We ran PBE on Li2MgSb2O7 in I4/mmm, #139 and found that its atomic volume is 11.8 A^3/atom. We ran MACE-MPA-0 (machine-learned potential) on fluorite-type PtGa2 in Fm-3m, #225 (constrained to the PtAl2 lattice) and found that its incompressibility is 112 GPa. We ran PBE+D3(BJ) on beta-cesium chloride and found that its static dielectric constant is 5.8. In the lab, CsCl (Pm-3m) shows a static permittivity of 7.2 (infrared reflectivity oscillator fit). We ran PBE+D3(BJ) on Ga4SeS3 in P3m1 (+3.6% biaxial strain in the (0001) plane) and found that its lattice strain perpendicular to the (0001) planes is -2.110 %. When Ag3SBr in R3 is calculated with PBEsol, the atomic volume is 21.1 A^3/atom. We ran LDA on Ge8SSe4Te3 in Pm, #6 (uniaxially strained by +4.5% along [010], zero transverse strain) and found that its calculated band gap Eg is 0.65 eV. We ran HSE06@PBE on SnHf2SiO8 in Pm and found that its calculated band gap Eg is 4.69 eV. We ran PBE on CsLiCrO4 (cesium lithium chromate) in F-43m, #216 and found that its atomic volume is 19.9 A^3/atom. We ran B3LYP on Al2NP in P3m1, #156 and found that its calculated lowest direct band-gap energy E_dir is 0.939 eV. We ran rSCAN on Al2AsP in P3m1, #156 and found that its me* is 0.33 m₀. We ran r2SCAN on In2NP in Pmc21, #26 and found that its G_VRH is 40.52 GPa, its VRH Young's modulus is 106.3 GPa, its Poisson's ratio νH in the Hill approximation is 0.312, its HV (empirical estimate) is 6.118 GPa, its polycrystalline longitudinal sound velocity is 5.128 km s⁻¹ and its speed of sound (shear waves, polycrystal) is 2.679 km s⁻¹. We ran r2SCAN on lanthanum dititanate pyrochlore (uniaxial strain ∥ [110]: +1%) and found that its atomic volume is 12.9 A^3/atom. When unstrained La2Ti2O7 (P21) is measured, the volume is 12.65 Å³/atom (diffraction).